Computed values

Within r²SCAN, delafossite silver indium oxide is found to have a volume of 14.8 Å³ per atom. As measured, it has a volume of 14.63 Å³/atom (diffraction).